Compound	Space group	Case	Theory	Remark	Result	experiment
Cu3Au-type InNi3	-	strained +5.4% in shear between [110] and [001]	hybrid DFT (HSE06)	-	total magnetic moment per atom 0.35 Bohr magnetons per atom	-
Th3P4-type Hf3N4	-	+3% biaxial strain parallel to (110)	DFT (r2SCAN)	-	atomic volume 11.2 Å^3/atom	unstrained Hf3N4 (I-43d): volume 10.75 Å³/atom (diffraction)
SnAlAuSe4	I-4	-	EV93	-	conduction-band effective mass 0.22 m_0	-
SnCdO3	R-3c	-1% biaxial strain parallel to (0001)	DFT-PBEsol	-	atomic volume 12.3 Å^3/atom	-
LaScO3	P2/c	-	DFT (r2SCAN)	doubtful	directional harmonic mean hole mass ⟨1/mh*⟩⁻¹ 2.292 m_0	-
Al2Nb	P6_422	-	DFT-PBEsol	-	N(E) within ~0.2 eV of EF 0.808 states/eV per atom	-
ZnCu2Sr2O2S2	I4/mmm	-	MACE-MPA-0 (machine-learned potential)	-	enthalpy of formation -1.50 eV per atom	-
V2Cu2Se3S3	Pm	uniaxial strain ε = -0.75% along [001]	rev-vdW-DF2	-	atomic volume 17.8 Å^3/atom	-
ZrTaCN	R-3m	-	AM05	doubtful: it includes the strain energy of another functional's geometry	enthalpy of formation -1.27 eV per atom	-
Sn2ZrHf2Te10	P-3m1	-	r2SCAN+D3(BJ)	-	density 6.856 g/cc; average nearest-neighbour interatomic distance 2.910 Å; a-axis lattice constant 4.030 Å; c 33.78 Å; average distance from the Te site to its 3 nearest neighbors 2.910 Å	-
Cr2Sr3C8	R-3m	-	DFT-PBEsol	-	enthalpy of formation 0.56 eV per atom	-
AgCuSbO3	Pc	pressure: 2.5 GPa	DFT-PBEsol	-	conduction-band effective mass 1.97 m_0	-
Pb4CdSe5	I4/mmm	-	GFN1-xTB (tight binding)	-	arithmetic mean of the Voigt and Reuss shear moduli 28.42 GPa; VRH-averaged elastic modulus E 75.33 GPa; C11 134.4 GPa; C12 103.2 GPa; C13 28.51 GPa; C33 96.61 GPa	-
HgFe4Ta	F-43m	cell parameters taken from TaFe4Zn	AM05	-	total magnetic moment per atom 1.02 Bohr magnetons per atom	-
SrSc2TiO6	P4/mmm	on the lattice of SrSc2HfO6	HSEsol	-	computed bandgap energy 0.88 eV	-
Co7Ru	P-6m2	-	BEEF-vdW	doubtful: it includes the strain energy of another functional's geometry	enthalpy of formation 0.09 eV per atom	-
Co6PdPt5	Immm	+1.6% biaxial strain parallel to (001)	PET-OMat-S (machine-learned potential)	-	atomic volume 13.6 Å^3/atom	-
CoPd2Ti	P4/mmm	cell parameters taken from HfPd2Co	SCAN+rVV10	doubtful	N(E) within ~0.2 eV of EF 0.470 states/eV per atom; mean Fermi speed 2.548 10⁵ m/s; spin polarization near the Fermi level -85.67 %; maximum site-projected spin moment 1.656 μ_B	-
Bi2ZnZr6	P-62m	-	DFT-PBEsol	-	N(E) within ~0.2 eV of EF 0.570 states/eV per atom; arithmetic mean of the Voigt and Reuss shear moduli 58.33 GPa; VRH-averaged elastic modulus E 149.0 GPa; C11 193.1 GPa; C12 81.52 GPa; C13 76.63 GPa	-
Sr2FeCuP2	P-6m2	-	hybrid DFT (HSE06)	not the ground state	computed bandgap energy 0.00 eV	-
KSnBi	P63mc	-	PET-MAD-S 1.6 (machine-learned potential)	-	minimum optical phonon frequency ω_min at the Γ point (imaginary modes negative) 29.14 cm⁻¹	-
TaW2Mo3Co7	R3m	-	DFT-PBEsol	-	N(E) within ~0.4 eV of EF 1.163 states/eV per atom; spin polarization near the Fermi level -4.97 %; maximum site-projected spin moment 0.870 μ_B	-
Cd6SSeTe4	Cm	-	MACE-MPA-0 (machine-learned potential)	-	incompressibility 22 GPa	-
CuPtW	I4mm	-	DFT (r2SCAN)	-	density 17.25 g/cc; average nearest-neighbour interatomic distance 2.621 Å; a-axis lattice constant 3.176 Å; c 8.447 Å; average distance from the Pt site to its 14 nearest neighbors 2.827 Å	-